{"formula": "gray antimony (Sb)", "case": "(10-11) surface plane, 14.4 Å thick film", "xc": "LDA", "surface energy [J m⁻²]": 0.5}
{"formula": "O8Si3Ti", "sg": "P3m1, trigonal", "xc": "rigid-ion Morse (force field)", "V/N [Å³/atom]": 18}
{"formula": "Hf3S5Te", "sg": "Cm", "xc": "PBE+D3(BJ)", "ΔHf [eV atom⁻¹]": -1.5}
{"formula": "RuSi2", "sg": "Fm-3m, cubic", "xc": "PBE", "V/N [Å³/atom]": 15}
{"formula": "MgPd5P", "sg": "P4/mmm", "case": "Cu substituting for Mg, 1 in 4", "xc": "LDA", "remark": "doubtful: it includes the strain energy of another functional's geometry", "energy of substitution [eV]": 2.2}
{"formula": "Li2GaAlO4", "sg": "C2/m", "xc": "PBEsol", "shortest interatomic distance [Å]": 1.925}
{"formula": "rh-In2O3", "case": "In-site Mo, 1 out of 16", "experimental value": "undoped In2O3 (corundum (α), R-3c): optical gap = 3.7 eV", "xc": "HSE03", "remark": "doubtful: the moment doesn't fit the electron count, so bands are partly filled on this k-mesh", "theoretical maximum bandgap in the neighbourhood of the Fermi energy [eV]": 2.297, "theoretical energy gap between occupied and unoccupied states [eV]": 0.000, "net spin magnetic moment per cell [Bohr magnetons]": 2.833, "largest on-site spin moment [Bohr magnetons]": 1.646}
{"formula": "Ge4SiSn", "sg": "P3m1, trigonal", "xc": "PBEsol", "cell parameter a [Å]": 4.092, "c-axis length [Å]": 10.03}
{"formula": "S", "sg": "C2, monoclinic", "experimental value": "S (Fddd): volume = 25.32 Å³/atom (diffraction)", "xc": "PBE+D3(BJ)", "remark": "doubtful", "V/N [Å³/atom]": 24}
{"formula": "moganite (O2Si)", "case": "(001) surface plane, 13.7 Å thick film", "experimental value": "bulk O2Si (α-quartz, P3121): band gap = 8.9 eV", "xc": "HSE06@PBE", "theoretical band gap [eV]": 4.0}
{"formula": "FePd(11-20) surface", "sg": "R-3m, rhombohedral", "case": "8.0 Å thick film", "xc": "PBEsol", "remark": "doubtful: differences from other cells or methods may come from unequal k-meshes, smearings or other settings", "largest on-site spin moment [Bohr magnetons]": 3.041}
{"formula": "HO2Sc", "sg": "Cmc2_1, orthorhombic", "case": "2D form, 2-layer", "xc": "HSE06", "conduction band minimum below the vacuum level [eV]": 0.9}
{"formula": "CsCl-type CoSi(110) surface", "sg": "Pm-3m, cubic", "case": "17.7 Å thick film", "experimental value": "CoSi (P213): work function = 4.87 eV (polycrystal)", "xc": "PBE", "electron work function [eV]": 4.8}
{"formula": "ScTiN2", "sg": "P4/mmm", "xc": "r2SCAN", "cell parameter a [Å]": 3.090, "c-axis length [Å]": 4.359}
{"formula": "PdTi2Zn", "sg": "P4mm, tetragonal", "xc": "PBEsol", "remark": "doubtful: it includes the strain energy of another functional's geometry", "ΔHf [eV atom⁻¹]": -0.4}
{"formula": "ordered Sn0.5Ge0.5(10-10) surface", "sg": "P6_3/mmc, hexagonal", "case": "10.1 Å thick film", "xc": "PBEsol", "electron work function [eV]": 4.1}